{"formula": "antifluorite dirubidium sulfide", "case": "at p = 2 GPa", "experiment": "Rb2S (Fm-3m) at ambient pressure: volume 37.31 Å³/atom (diffraction)", "xc": "DFT (PBEsol)", "mean atomic volume [A^3/atom]": 34.3}
{"formula": "cubic dipotassium hexafluorostannate", "sg": "No. 225", "xc": "PET-OMat-S (machine-learned potential)", "mean atomic volume [A^3/atom]": 18.2}
{"formula": "zinc-blende SiGe", "sg": "F-43m", "case": "at 1 GPa", "xc": "DFT (PBEsol)", "mean atomic volume [A^3/atom]": 21.2}
{"formula": "L10 NiCu", "sg": "No. 123", "xc": "DFT (LDA)", "mean atomic volume [A^3/atom]": 10.4}
{"formula": "tetragonal Pd₂GeSi", "sg": "No. 123", "xc": "DFT (PBEsol)", "mean atomic volume [A^3/atom]": 14.8}
{"formula": "GaBP2", "sg": "R3m", "xc": "DFT (LDA)", "mean atomic volume [A^3/atom]": 15.4}
{"formula": "hexagonal tungsten mononitride", "sg": "No. 187", "experiment": "volume 10.23 Å³/atom (diffraction)", "xc": "DFT (PBE)", "mean atomic volume [A^3/atom]": 10.3}
{"formula": "rock-salt strontium monosulfide", "case": "+4.5% equibiaxial strain in (111)", "experiment": "unstrained SrS (Fm-3m): volume 27.26 Å³/atom (diffraction)", "xc": "DFT (LDA)", "mean atomic volume [A^3/atom]": 26.9}
{"formula": "tetragonal Ta₂RuAg", "sg": "No. 139", "xc": "BLYP", "mean atomic volume [A^3/atom]": 17.2}
{"formula": "Ti₂CGe MAX phase", "case": "+1.5% [0001] uniaxial strain", "xc": "DFT (LDA)", "mean atomic volume [A^3/atom]": 12.8}
{"formula": "hcp Re", "sg": "P63/mmc", "case": "+2.4% biaxial strain in the (0001) plane", "experiment": "unstrained Re (P63/mmc): volume 14.71 Å³/atom (diffraction)", "xc": "DFT (PBE)", "mean atomic volume [A^3/atom]": 15.4}
{"formula": "monoclinic silicon(IV) oxide", "sg": "No. 9", "case": "at p = 9 GPa", "experiment": "SiO2 (Cc) at ambient pressure: volume 14.74 Å³/atom (diffraction)", "xc": "DFT (r2SCAN)", "mean atomic volume [A^3/atom]": 11.9}